Calculated properties

Q: What does PET-MAD-S 1.6 (machine-learned potential) give for Y$_2$Al$_2$BN$_5$ (R3m) (remark: without LO-TO splitting)?
A: The highest optical phonon frequency at Γ is 1126 cm^-1.

Task: estimate the SevenNet-0 (machine-learned potential) result for tetragonal perovskite BaTiO$_3$ (+3% (100) biaxial strain, out-of-plane dimension fixed) (remark: without LO-TO splitting).
Answer: highest optical phonon frequency at Γ 654 cm^-1
In experiments on unstrained BaTiO3 (P4mm), the highest zone-centre phonon is 515 cm⁻¹ (single crystal, Raman).

Q: What does MACE-MPA-0 (machine-learned potential) give for Au$_{12}$Sn$_3$Sb (Pmm2) (remark: without LO-TO splitting)?
A: The highest optical phonon frequency at Γ is 115 cm^-1.

Task: estimate the rigid-ion Morse (force field) result for ZrO$_2$ (P4$_2$/nmc) (uniaxial strain ∥ [001]: +2.4%) (remark: doubtful: this method may have relaxed the cell to another structure than the given one; without LO-TO splitting).
Answer: highest optical phonon frequency at Γ 719 cm^-1
In the lab, unstrained ZrO2 (tetragonal, P42/nmc) shows a highest zone-centre phonon of 648 cm⁻¹ (powder, Raman spectroscopy).

Task: estimate the SevenNet-0 (machine-learned potential) result for InSc3O6 (Cm) (remark: without LO-TO splitting).
Answer: highest optical phonon frequency at Γ 635 cm^-1

Q: What does PBEsol give for NiSi$_2$ (Fm$\bar{3}$m) (remark: without LO-TO splitting)?
A: The highest optical phonon frequency at Γ is 330 cm^-1.

Q: What does PET-MAD-S 1.6+D3(BJ) (machine-learned potential) give for RuAsP (Pmn21) (-2.25% uniaxial strain along [001], other dimensions held) (remark: without LO-TO splitting)?
A: The highest optical phonon frequency at Γ is 459 cm^-1.

Q: What does MACE-MPA-0 (machine-learned potential) give for FeNi3B4 (Pm) (remark: without LO-TO splitting)?
A: The highest optical phonon frequency at Γ is 700 cm^-1.

Task: estimate the SevenNet-l3i5 (machine-learned potential) result for a 2D sheet of GeAsSe (uniaxially strained in-plane by -1%, normal to a shortest lattice vector) (remark: without LO-TO splitting).
Answer: highest optical phonon frequency at Γ 274 cm^-1

Q: What does PBEsol give for zinc-blende InAs (F-43m) (+1.2% biaxial strain in the (111) plane) (remark: without LO-TO splitting)?
A: The highest optical phonon frequency at Γ is 207 cm^-1.
Experiment gives unstrained InAs (F-43m) a highest zone-centre phonon of 214.8 cm⁻¹.

Task: estimate the rev-vdW-DF2 result for Cs2CdSnBr2Cl4 (I4/mmm) (remark: without LO-TO splitting).
Answer: highest optical phonon frequency at Γ 242 cm^-1

Q: What does MACE-MPA-0 (machine-learned potential) give for Lu2LaAlO6 (I4/m) (remark: without LO-TO splitting)?
A: The highest optical phonon frequency at Γ is 829 cm^-1.